DFT results

formula  symmetry  case  functional  remark  result  experiment
Ag2CdGeS4  Pna21  -  strained cells' stresses (r2SCAN)  -  longitudinal modulus, as AMSET was given it 79 GPa  -
Bi2(CO3)F4  Ama2  -  rev-vdW-DF2  -  volume 13 Å³/atom  -
Li2TiO3  R-3c  -  HSE06  -  volume 8 Å³/atom  Li2TiO3 (C2/c): volume = 8.86 Å³/atom (diffraction)
BeBON  P-6m2  -  HSE06 with spin-orbit coupling where it matters, averaged at 300 K, over all directions  -  mean hole mass in HSE06 1.01 mₑ  -
Ge2SiAs  R-3m  -  r2SCAN+rVV10  -  bulk modulus 46 GPa  -
NbMo6N4  C2/m  (401) surface  r2SCAN  -  surface energy 1.9 J/m2  -
Hf2ZrO6  I4/m  -  r2SCAN0  -  energy of formation -3.7 eV/atom  -
Ba7O6  R-3  -  r2SCAN+rVV10  -  net moment 0.1 μB/atom  -
ordered BeSe0.5S0.5  Pna21  -  r2SCAN  -  density 3.38 g/cm³; energy above competing phases 16 meV/atom; cohesive energy 4.33 eV/atom  -
CuAsSe  Pnma  -  r2SCAN  -  bulk modulus 68 GPa  -
Cd3Ga2As2Se2S  Imm2  -  r2SCAN  -  net moment 0.0 μB/atom  -
Mg3B5C  P-6m2  -  r2SCAN  -  energy of formation -0.1 eV/atom  -
Ba2BiCdO6  Fm-3m  (331) surface  r2SCAN  -  surface energy 0.8 J/m2  -
ZnMnO2  I-42d  -  r2SCAN+U  -  bulk modulus 134 GPa  -
LiCuBe4  F-43m  -  r2SCAN  -  energy above competing phases 9 meV/atom; states at Fermi level 0.16 per eV per atom  -
V7S13  R3  -  r2SCAN  the magnetic order is undecided  net moment 0.0 μB/atom  -